zinc-blende CdSe (space group F-43m), (110) surface, 12.9 Å film by bond-order (force field) -> surface energy σ 0.7 J/m²
LaY3O6 (space group Cm) by GGA-PBEsol -> calculated lowest direct bandgap 4.176 eV
W2Nb2AsP3 (space group No. 42), neutral tungsten-site vacancy (V_{W}), 24-atom cell, from the pure elements by SevenNet-0 (machine-learned potential) -> ΔEf 0.5 eV
CaB6 (space group No. 221), (1 1 0) face, 8.8 Å film by HSE06 hybrid DFT -> work function φ 5.1 eV; vs measured: CaB6 (Pm-3m): work function 2.86 eV (thermionic emitter)
NaCuAs (space group No. 194), neutral antisite copper on the arsenic sublattice (Cu_{As}), 24-atom cell, from the pure elements by MACE-MPA-0 (machine-learned potential) -> ΔEf 1.6 eV
SrZn2Sb2 (space group No. 164), (10-11) face, 10.4 Å film by GGA-PBEsol -> surface energy σ 0.6 J/m²
CoSe (space group No. 194), (11-20) face, 3.5 Å film by GGA-PBE -> work function φ 4.4 eV
Nb4S2Te5Se, two-dimensional crystal by GGA-PBEsol -> average distance from each atom to its closest neighbor 2.579 Å, separation of the outermost nuclei along the surface normal 3.935 Å, cell parameter a 6.940 Å, unit-cell edge length b 12.19 Å, mean interatomic distance between selenium and its 3 nearest neighbouring atoms 2.581 Å, mean interatomic distance between tellurium and its 3 nearest neighbouring atoms 2.801 Å
ZrTiO4 (space group No. 12), (1 0 0) face, 5.1 Å film by GGA-PBE -> surface energy σ 1.1 J/m²
InGaAsSb (space group R3m), Ge substituting for Ga, 1 in 7 by DFT-LDA -> cell parameter a 4.292 Å, c lattice constant 21.02 Å, mean dopant–neighbour distance over the 4 closest atoms 2.628 Å, change in average atomic volume 0.855 %
Ga2Al2N2AsP (space group No. 3) by GGA-PBE -> highest Γ-point phonon frequency of the simulation cell 524.5 cm⁻¹, energy relative to the composition-weighted average of GaAlNAs and GaAlNP in their P2221 forms 5.100 meV per atom
GeSiO4 (space group No. 113), (1 0 0) face, 8.7 Å film by HSE06@PBE -> calculated lowest direct bandgap 4.743 eV
SnSeS (space group No. 1) by PET-OMAD-S+D3(BJ) (machine-learned potential) -> mean atomic volume 22 Å³ per atom
AgInGe2O6 (space group No. 148) by MACE-MPA-0 (machine-learned potential) -> lowest zone-centre optic mode frequency (negative when imaginary) 35.91 cm⁻¹
HfO2 (space group P42/nmc), (100) surface, 5.4 Å film by DFT-LDA -> calculated lowest direct bandgap 2.636 eV; vs measured: bulk HfO2 (monoclinic, P21/c): smallest direct gap 5.61 eV (powder, 300 K, diffuse reflectance)
scrutinyite (PbO2), neutral lead-site vacancy (V_{Pb}), 24-atom cell by r2SCAN meta-GGA -> total spin magnetic moment of the cell 4 Bohr magnetons, largest local magnetic moment (spin contribution) 0.872 Bohr magnetons
TiRuSi (space group No. 62), aluminum-for-silicon substitution (Al_{Si}), 25% Al by GGA-PBE -> cell parameter a 6.077 Å, unit-cell edge length b 4.084 Å, c lattice constant 7.176 Å, mean dopant–neighbour distance over the 9 closest atoms 2.664 Å, change in average atomic volume 1.840 %
In2AlAs2Sb (space group No. 156), (11-20) face, 8.6 Å film by PET-OMAD-S (machine-learned potential) -> surface energy σ 0.5 J/m²
InGa2As2Sb (space group No. 156) by PET-OMAD-S (machine-learned potential) (remark: without LO-TO splitting) -> highest phonon wavenumber at q = 0 (without LO–TO splitting) 243 cm⁻¹
LiFe6Ge4 (space group No. 166), (0001) face, 12.8 Å film by DFT-LDA -> net magnetic moment μ 0.9 μ_B/atom
Zn2TeSe (space group No. 115) by PBE+U -> mean atomic volume 27 Å³ per atom
TiMo4 (space group No. 69) by GGA-PBE -> cell parameter a 3.157 Å, unit-cell edge length b 4.515 Å, c lattice constant 22.26 Å, density ρ 9.039 g/cm³, average distance from each atom to its closest neighbor 2.721 Å, shortest nearest-neighbor distance 2.716 Å
tetragonal NaNbO3 (space group No. 127) by GGA-PBE -> cell parameter a 5.528 Å, c lattice constant 3.976 Å, density ρ 4.481 g/cm³, average distance from each atom to its closest neighbor 2.099 Å, mean interatomic distance between niobium and its 6 nearest neighbouring atoms 1.989 Å; vs measured: a = 5.564, c = 3.943 Å (phase II, tetragonal, 873 K); NaNbO3 (natroniobite): density 4.4 g/cm³ (natural mineral)
GeSiN2O (space group No. 8), (0 1 0) face, 4.5 Å film by GGA-PBEsol -> surface energy σ 2.1 J/m²